Simulation summary

At the PET-MAD-S 1.6 (machine-learned potential) level, cadmium indium selenide (Aem2) shows an atomic volume of 29.3 Å3/atom.

At the MACE-MPA-0 (machine-learned potential) level, MgGa2As2 (R-3m) shows an atomic volume of 21.7 Å3/atom.

According to DFT (r2SCAN), KWN2F (P4/mmm) has an atomic volume of 13.2 Å3/atom.

In experiments on unstrained TiS2 (C2/m), the volume is 39.12 Å³/atom (diffraction). At the GFN1-xTB (tight binding) level, c-titanium disulphide (+0.75% (001) biaxial strain) shows an atomic volume of 19.0 Å3/atom.

Experiment gives unstrained Ta3S2 (Aem2) a volume of 18.05 Å³/atom (diffraction). At the CHGNet 0.3.0 (machine-learned potential) level, Ta3S2 (Aem2) (+1.5% (100) biaxial strain) shows an atomic volume of 18.8 Å3/atom.

According to vdW-DF-cx, TiCo (Pm-3m) (+1.5% (001) biaxial strain) (remark: doubtful) has an atomic volume of 12.8 Å3/atom.

At the DFT (PBE) level, Cd3ZnTe4 (P-43m) shows an atomic volume of 34.5 Å3/atom.

At the PET-OMAD-S (machine-learned potential) level, Ir2Cu3Al3 (P-6m2) (at 2 GPa) shows an atomic volume of 14.1 Å3/atom.

According to MACE-MPA-0 (machine-learned potential), rock-salt HfC (Fm-3m) (+1.5% biaxial strain in the (110) plane) has an atomic volume of 12.9 Å3/atom.

According to DFT (PBE), perovskite cadmium metastannate has an atomic volume of 12.9 Å3/atom.

At the DFT (PBE) level, Ga4SbAs3 (P-43m) shows an atomic volume of 25.5 Å3/atom.

According to DFT (PBEsol), Zn2SeTe (R3m) has an atomic volume of 25.2 Å3/atom.

At the DFT (r2SCAN) level, Au2AgSn (P-6m2) (+0.8% (0001) biaxial strain) shows an atomic volume of 21.9 Å3/atom.

When SiS2 (I-42d) is measured, the volume is 21.34 Å³/atom (diffraction). At the PBE+D3(BJ) level, SiS2 (P42/mnm) shows an atomic volume of 17.0 Å3/atom.

Experiment gives unstrained Mg2Cu (Fddd) a volume of 18.22 Å³/atom (diffraction). According to PET-OMat-S (machine-learned potential), Mg2Cu (Fddd) (+1% uniaxial strain along [010]) has an atomic volume of 18.1 Å3/atom.

According to MACE-MPA-0 (machine-learned potential), Ge3Si3N8 (C2) (+2.25% (010) biaxial strain) has an atomic volume of 11.0 Å3/atom.

According to DFT (PBE), CaMgHf2P4 (P4/mmm) has an atomic volume of 19.4 Å3/atom.

According to DFT (PBE), Ta3Nb3Pb2 (R32) (+2.4% (0001) biaxial strain) has an atomic volume of 19.7 Å3/atom.

At the DFT (PBEsol) level, Pb2Zn3S4Se (R3m) shows an atomic volume of 24.8 Å3/atom.

In experiments on unstrained InN (P63mc), the volume is 15.39 Å³/atom (diffraction). According to GFN1-xTB (tight binding), hexagonal indium mononitride (ε_[1-100] = -0.75%, uniaxial) has an atomic volume of 17.4 Å3/atom.

At the DFT (PBEsol) level, ScGe2TaO6 (Fm-3m) (at 4.5 GPa) shows an atomic volume of 12.4 Å3/atom.

According to rev-vdW-DF2, Sn5C4Ge (R3m) (-1.5% (0001) biaxial strain) has an atomic volume of 18.1 Å3/atom.

According to PET-OMat-S+D3(BJ) (machine-learned potential), Ta3NbSe16I2 (F222) (ε_[001] = -2%, uniaxial) has an atomic volume of 25.0 Å3/atom.

As measured, unstrained NbO2 (I41/a) has a volume of 11.72 Å³/atom (diffraction). According to MACE-MPA-0 (machine-learned potential), niobium(IV) oxide (I4_1/amd) (ε_[001] = +1.5%, uniaxial) has an atomic volume of 13.0 Å3/atom.